Within r²SCAN, Ni2Np3B2N3 (space group No. 139) is found to have a density of 11.97 g/cm³, an energy above competing phases of -7 meV/atom, a cohesive energy of 6.05 eV/atom and a states at Fermi level of 0.45 per eV per atom. Within r2SCAN+rVV10, Gd2TeS2 (space group Immm) is found to have an elongation of the equilibrium shape of 1.18, a flatness of the equilibrium shape of 1.21, a share of the equilibrium shape on its main form of face of 43 %, a mean surface energy of the equilibrium shape of 0.58 J/m², a formation energy of a 5 nm particle of -1.955 eV per atom and a sphericity of the equilibrium shape of 0.86. A (001)-oriented surface of MgCuGe (space group No. 129) was studied in PBE, where its work function equals 3.99 eV. CaBeSi (space group No. 194) was studied in r²SCAN, where its volume equals 19.0 Å³ per atom. Within r²SCAN, LaPtInSn2 (space group No. 129) is found to have a magnetic moment of 0.00 μB per atom. GdCoGa2 (space group No. 65) was studied in r²SCAN, where its magnetic moment equals 0.00 μB per atom. A (001)-oriented surface of Ca3OsC (space group No. 47) was studied in r2SCAN+rVV10, where its surface energy equals 0.48 J/m². P-doped ZnTe (10^19.3 cm⁻³) grown at 1000 °C with an anion share of 0.33 was studied in our DFT code (r2SCAN), where its log10 of the holes per cm³ equals 19.30, its acceptor level equals 0.0447 eV, its log10 of the compensating charge per cm³ equals 13.63 and its supersaturation equals -0.565 eV. Ba2SbH (space group No. 166) was studied in r2SCAN+rVV10, where its density equals 5.05 g/cm³, its energy above competing phases equals 202 meV/atom and its cohesive energy equals 3.32 eV/atom. Within LDA, Er2NiBi2 (space group No. 115) is found to have a formation energy of -0.78 eV per atom. cubic CsMgPO4·6H2O was studied in r2SCAN+U, scaled to measurement, where its energy of Mn²⁺'s emission from r2SCAN+U equals 1.99 eV. Within r²SCAN, CaCu2 (space group No. 74) is found to have a volume of 18.1 Å³ per atom. Sc2MgZrAs4 (space group No. 139) was studied in r²SCAN, where its volume equals 20.7 Å³ per atom. TlHf2ZrS6 (space group P-62m) was studied in r²SCAN, where its magnetic moment equals 0.00 μB per atom. Within r2SCAN+rVV10, a (0001)-oriented surface of LuInSe2 (space group No. 166) is found to have an ionization energy of 4.42 eV. Within r²SCAN, UAu4Cd2 (space group No. 139) is found to have a computed band gap of 0.00 eV. A (101)-oriented surface of Th2Al (space group No. 140) was studied in PBE, where its surface energy equals 1.24 J/m². Within our DFT code (r2SCAN), Be-doped GaSe (10^17.45 cm⁻³) grown at 750 °C with an anion share of 1 is found to have a log10 of the holes per cm³ of 16.70, an acceptor level of 0.178 eV, a log10 of the solubility per cm³ of 17.78 and a supersaturation of -0.117 eV. a 0.5-micrometre layer of Ga4As3P containing 1 × 10¹⁵ dopant atoms per cubic centimetre was studied in VASP (mBJ) (remark: an upper limit), where its log10 of the tunnelling current at breakdown equals -20 A/cm². EuZnAsF (space group R-3m) was studied in r²SCAN, where its largest atomic moment equals 6.72 μB, its magnetisation equals 1.04 T and its lead of parallel spins over the best other order equals 2 meV per magnetic atom. SrRuS2 (space group No. 166) was studied in HSE06, where its computed least direct gap equals 2.19 eV. Within r2SCAN+rVV10, ScSiBr (space group No. 164) is found to have a density of 3.84 g/cm³, a cohesive energy of 4.69 eV/atom and a states at Fermi level of 0.215 per eV per atom. Within HSE06, SnGeS2 (space group No. 36) is found to have a computed band gap of 1.15 eV. Ra2CaF6 (space group No. 147) (ion: Ca, by: vacancy, directions: 1) was studied in r2SCAN+rVV10 (on a learned potential's structures, which DFT didn't relax again where its forces were small, with any size correction from that potential's own relaxations), where its migration barrier for Ca by vacancies equals 0.52 eV. Experimentally, MgAgAs (F-43m) has a volume of 20.25 Å³/atom (diffraction). MgAgAs (space group No. 216) was studied in PBE, where its volume equals 21.2 Å³ per atom. Within PBE, La2Os (space group No. 58) is found to have a volume of 33.0 Å³ per atom. Within VASP (PBEsol with hybrid band edges), Nb-doped MoSe2 (10^19 cm⁻³) grown at 1100 °C with an anion share of 0.65 is found to have a log10 of the holes per cm³ of 18.06, an acceptor level of 0.147 eV, a log10 of the solubility per cm³ of 20.77 and a supersaturation of -1.02 eV. Measurements on Bi2O3 (monoclinic, P21/c) find a formation enthalpy of -574 kJ/mol (298 K). Within r2SCAN+rVV10, bismuth(III) oxide (Bi2O3) (space group No. 164) is found to have a formation energy of -1.26 eV per atom. PrCoAs2 (space group P21/m) was studied in r²SCAN (remark: 4f moments left out), where its largest atomic moment equals 1.08 μB, its magnetisation equals 0.00 T, its size of the spin polarisation at Fermi level equals 0.0 % and its lead of parallel spins over the best other order equals -11 meV per magnetic atom. SiO2: α-quartz with 2 F and 2 H added, and 1 O removed, in charge state +2, structure 66652e was studied in our DFT code (PBEsol), where its energy from the start equals -0.31 eV. Within r²SCAN, BaAcAl6 (space group No. 129) is found to have a formation energy of -0.31 eV per atom. Within r2SCAN+rVV10, a (12-32)-oriented surface of polonium (Po) (space group No. 221) is found to have a work function of 4.54 eV.